Computed values

LiVSe₂ in R3̄m, 2 GPa by PBEsol → magnetic moment 0.50 μB/atom
RhCo in P3m1, +1.2% equibiaxial strain in (0001) by PBE → magnetic moment 0.89 μB/atom
La₂TiFeO₆ in P4/mmm by revPBE (remark: doubtful) → magnetic moment 0.17 μB/atom
Sr₄V₂Fe₇O₁₇ in C2 by r2SCAN → magnetic moment 0.27 μB/atom
TiCr₃N₄ in Pm3̄m by PBEsol (remark: not the ground state) → magnetic moment 0.90 μB/atom
MnFe₂Pd₉ in P4/mmm by LDA (VWN) → magnetic moment 1.09 μB/atom
TiVO₄ in I4̄m2 by r2SCAN → magnetic moment 0.17 μB/atom
Fe6GaSn in P-6m2, spins alternating (0001) planes by PBEsol → magnetic moment 0.05 μB/atom
NiPd in P3̄m1 by LDA → magnetic moment 0.50 μB/atom
WTa₅Cr₂N₈ in C2/m, ferromagnetic order by PBEsol → magnetic moment 0.07 μB/atom
Fe3ZnN in Pm-3m by revPBE → magnetic moment 1.22 μB/atom [measured: saturation moment per atom 0.9576 μB (5 K, magnetometry)]
Sr₂TiMnO₆ in P4/mmm, +2% [100] uniaxial strain by PBE (remark: not the ground state) → magnetic moment 0.30 μB/atom
Ba₃SrMn₄F₁₆ in Cm by r2SCAN → magnetic moment 0.00 μB/atom
La₂FeAlO₆ in I4/m by BLYP → magnetic moment 0.49 μB/atom
full-Heusler MnCu₂In by PW91 → magnetic moment 0.93 μB/atom [measured: saturation moment per atom 1.01 μB (L2_1 (Heusler), per Mn atom, from saturation magnetisation at 0 K, magnetic measurements)]
Ag₂MnSiO₅ in P4/nmm by PBE+U → magnetic moment 0.33 μB/atom